Cu2HfP2 (P-3m1): calculated and measured properties

Lattice constant c: experiment: 6.16 Å (powder) | calculated: r2SCAN meta-GGA 6.134 Å; DFT (PBEsol) 6.068 Å
Lattice constant a: experiment: 3.799 Å (powder) | calculated: r2SCAN meta-GGA 3.781 Å; DFT (PBEsol) 3.76 Å